Calculated properties

Crystal & Symmetry & Case & Theory & Remark & Highest zone-center phonon [cm⁻¹] & lab value \\
\hline
AgI$_3$Na$_2$ & P-3m1, #164 & biaxially strained by +0.8% in the (0001) plane & SevenNet-0 (machine-learned potential) & without LO-TO splitting & 153 & - \\
GePb & F-43m, #216 & - & r2SCAN+rVV10 & without LO-TO splitting & 187 & - \\
CuInSe2 & P-4m2 & +2% biaxial strain in the (001) plane, other dimensions held & PET-OMat-S (machine-learned potential) & without LO-TO splitting & 185 & unstrained CuInSe2 (I-42d): highest zone-centre phonon 212 cm⁻¹ (unpolarised far-infrared reflectivity) \\
KP$_2$Sb & Fd-3m, #227 & - & PBEsol & without LO-TO splitting & 345 & - \\
AgAl$_2$Co & P4/mmm, #123 & - & PBEsol & without LO-TO splitting & 352 & - \\
Al$_2$CuTi & R3m, #160 & - & EAM (force field) & without LO-TO splitting & 292 & - \\
Lu$_2$O$_7$Si$_2$ & C2/m, #12 & under uniaxial strain of +2.4% in the [100] direction, other dimensions fixed & PBEsol & without LO-TO splitting & 1038 & - \\
MgCd2ZnS4 & Pm & - & PBEsol & without LO-TO splitting & 334 & - \\
Ag$_3$CuNi$_2$Sn$_2$ & Pm, #6 & - & PET-OMat-S (machine-learned potential) & without LO-TO splitting & 187 & - \\
AlAsInP & P3m1, #156 & biaxially strained by -1.6% in the (0001) plane & PBE & without LO-TO splitting & 381 & - \\
CuPt-ordered Ga2AsSb & R3m & on the lattice of Al2AsSb & PET-OMat-S (machine-learned potential) & without LO-TO splitting & 240 & - \\
AlCd$_2$Mn & Fm-3m, #225 & - & PBEsol & without LO-TO splitting & 204 & - \\